Formula	Space group	Case	Theory	Mean atomic volume [Å³/atom]	expt.
Ni-Fe compound NiFe	R-3m, #166	-	PBE	11	NiFe (P4/mmm): volume = 11.49 Å³/atom (diffraction)
tetragonal yttrium oxychloride	P4/nmm, #129	+3% biaxial strain parallel to (001)	PBEsol	17	unstrained YOCl (P4/nmm): volume = 16.75 Å³/atom (diffraction)
Ce2BiAlO6 (cerium bismuth aluminum oxide)	P4/mmm, #123	-	MACE-MPA-0 (machine-learned potential)	14	-
InAl2P3 (indium aluminum phosphide)	P3m1, #156	+2% uniaxial deformation along [1-100]	AM05	22	-
orthorhombic lithium indium diselenide	-	-	PBEsol	26	-
Ti-Ta-W-Mo compound TiTaWMo	Cmm2, #35	+1.6% biaxial strain parallel to (010)	PBE	17	-
GaPbTe	R-3m	-	rev-vdW-DF2	32	-
D022 TiAl3	I4/mmm	-2.4% uniaxial strain along [110]	PET-OMat-S (machine-learned potential)	16	-
CsCl-type ruthenium aluminide	-	-1.5% biaxial strain parallel to (001)	PBE	13	unstrained RuAl (Pm-3m): volume = 13.39 Å³/atom (diffraction)
FePO4	Cmcm	spins alternating (001) planes	PBEsol	11	FePO4 (P3121): volume = 13.94 Å³/atom (diffraction)
MoZrC2 (molybdenum zirconium carbide)	P6_3mc, #186	pressurized to 6 GPa	PET-OMat-S (machine-learned potential)	14	-
Ge7Si5	P3m1, #156	+1.5% biaxial strain parallel to (10-10)	PBE	23	-
AsCl6Cs2Cu	Fm-3m, #225	-	PBEsol	26	-
AlInNSb	Cm, #8	-	PBE	20	-
33R-silicon carbide	-	-	MEAM (force field)	10	SiC (P3m1): volume = 10.33 Å³/atom (diffraction)
AlAs6B2In3	Cm, #8	pressurized to 2.5 GPa	r²SCAN	21	-
Pt2Si	P63/mmc	at 12 GPa	PBEsol	14	Pt2Si (I4/mmm) at ambient pressure: volume = 15.49 Å³/atom (diffraction)
CdHgPCl	Pmm2	+2.4% biaxial strain in the (010) plane	PBE+D3(BJ)	29	-
InGaAl2N4 (indium gallium aluminum nitride)	P-42m, #111	-	rVV10	12	-
tetragonal Ru2Si3	P-4c2	-	PBEsol	14	volume = 13.47 Å³/atom (diffraction)
TiNbSi2 (titanium niobium silicide)	R-3m, #166	-	PBEsol	16	-
4H-germanium	-	-	PBEsol	23	Ge (Fd-3m): volume = 22.63 Å³/atom (298 K, diffraction)
Ge3Pt8Si	P-6m2, #187	pressurized to 2.5 GPa	PBEsol	15	-
YAlO3	Imma	-	SevenNet-0 (machine-learned potential)	10	YAlO3 (P63/mmc): volume = 12.34 Å³/atom (diffraction)